Calculated properties

With ωB97X, we obtain for triclinic CuAlCOCl4 [P-1, triclinic] (under uniaxial strain of -1% in the [100] direction) (remark: doubtful: the cell may not be fully relaxed) a theoretical smallest direct gap of 10.83 eV.
Calculations on hexagonal bismuth selenide chloride [P6_3mc, hexagonal] with GW (G0W0@PBEsol) yield a theoretical smallest direct gap of 1.884 eV.
With RS-DDH, we obtain for Al4P3As [R3m] (-1% biaxial strain in the (0001) plane) a theoretical smallest direct gap of 3.031 eV.
With hybrid DFT (HSE06), we obtain for monoclinic copper germanium sulphide a theoretical smallest direct gap of 1.346 eV. In the lab, it shows a band gap of 1.65 eV (powder, 295 K, quantum-efficiency edge).
Calculations on rhombohedral Ba2AgO2I [R-3m, rhombohedral] with GW (G0W0@r2SCAN) yield a theoretical smallest direct gap of 3.771 eV.
Calculations on rhombohedral MgCd4SeTe4 [R3m, rhombohedral] with DFT-PBEsol yield a theoretical smallest direct gap of 0.494 eV.
Calculations on BiGaF6 [R-3] (+0.5% biaxial strain in the (11-20) plane) with PBE0+SOC yield a theoretical smallest direct gap of 6.728 eV.
With B3PW91, we obtain for orthorhombic AgCu2PS4 [Pmn2_1, orthorhombic] a theoretical smallest direct gap of 2.939 eV.
With GW (G0W0@r2SCAN), we obtain for Sc2YAl2N5 [R3m] a theoretical smallest direct gap of 2.108 eV.
Calculations on monoclinic Na2Al2SSe3 [C2, monoclinic] with hybrid DFT (HSE06) yield a theoretical smallest direct gap of 3.902 eV.
With hybrid DFT (HSE06), we obtain for orthorhombic Cs2TiSe3 [Cmcm, orthorhombic] (under biaxial strain of -1% in the (010) plane) a theoretical smallest direct gap of 1.754 eV, an energy relative to the unstrained cell of 0.940 meV/atom and a mean in-plane stress, positive in tension of -0.429 GPa.
Calculations on NaBa2O6I [Fm-3m] with EV93 yield a theoretical smallest direct gap of 3.224 eV.
Calculations on monoclinic In3Al3P5As [Cm, monoclinic] with r2SCAN+D4 yield a theoretical smallest direct gap of 1.882 eV.
With MS1, we obtain for orthorhombic yttrium(III) oxide [Pbcn, orthorhombic] a theoretical smallest direct gap of 4.881 eV. As measured, Y2O3 (Ia-3) has a band gap of 5.7 eV.
Calculations on tetragonal ordered AlAs0.4Sb0.6 [I-4m2, tetragonal] (under biaxial strain of -2% in the (001) plane) with MS0 yield a theoretical smallest direct gap of 1.311 eV.
With r2SCAN+D3(BJ)-ATM, we obtain for monoclinic N2S3O2 [C2/c, monoclinic] (under an applied pressure of 8 GPa) a theoretical smallest direct gap of 1.098 eV.
Calculations on monoclinic RbNaMgO2 [C2/c, monoclinic] (under an applied pressure of 20 GPa) with HSE12 yield a theoretical smallest direct gap of 6.162 eV.
Calculations on zinc-blende SiGe [F-43m] (+2% biaxial strain in the (110) plane, other dimensions held) with SOGGA11-X yield a theoretical smallest direct gap of 3.576 eV.
Calculations on TiSi3C4 [P3m1] (+0.8% uniaxial strain along [1-100]) with GAM yield a theoretical smallest direct gap of 1.468 eV.
Calculations on wurtzite zinc telluride [P6_3mc, hexagonal] (+3.6% shear, axes [11-20] and [0001]) with hybrid DFT (HSE06) yield a theoretical smallest direct gap of 2.217 eV. Experiment gives ZnTe (P63mc) a band gap of 2.3 eV (nanostructure, micro-photoluminescence of single nanowires at room temperature).
Calculations on rhombohedral ordered Cd0.6Hg0.4S [R3m, rhombohedral] with DFT (r2SCAN) yield a theoretical smallest direct gap of 0.548 eV.
Calculations on B3N2As [I-4m2] (at 7.5 GPa) with hybrid DFT (HSE06) yield a theoretical smallest direct gap of 1.933 eV.
With RS-DDH, we obtain for orthorhombic KBiTi2O6 [Pmm2, orthorhombic] a theoretical smallest direct gap of 5.183 eV. Experiment gives K0.5Bi0.5TiO3 (alloy, P4mm) an optical gap of 3.01 eV (ceramic, direct-gap Tauc plot, UV-visible Tauc plot).
Calculations on rhombohedral Tl6WO12 [R-3, rhombohedral] (lattice parameters set to Sc6WO12 values) with hybrid DFT (HSE06) yield a theoretical smallest direct gap of 2.222 eV.